Computed values

When rhombohedral Nb2O3 [R-3] is calculated with r²SCAN, the bulk modulus K is 155 GPa.

We ran r²SCAN on trigonal B3In4Pd20 [P-3m1] and found that its bulk modulus K is 167 GPa.

We ran r²SCAN on monoclinic As2MgO5 [P2_1/c] and found that its bulk modulus K is 33 GPa.

We ran r2SCAN+rVV10 on trigonal EuHgP2Sn2 [P-3m1] and found that its bulk modulus K is 39 GPa.

We ran r²SCAN on Y3CoSi4 [P-62c] and found that its bulk modulus K is 87 GPa.

When rhombohedral Ga2O3 [R-3m] is calculated with r2SCAN+rVV10, the bulk modulus K is 92 GPa. In the lab, Ga2O3 (C2/m) shows a bulk modulus of 182.6 GPa (single crystal, resonant ultrasound spectroscopy).

We ran r²SCAN on rhombohedral C2O6RbSc [R-3] and found that its bulk modulus K is 47 GPa.

When trigonal BHfHg [P-3m1] is calculated with r²SCAN, the bulk modulus K is 135 GPa.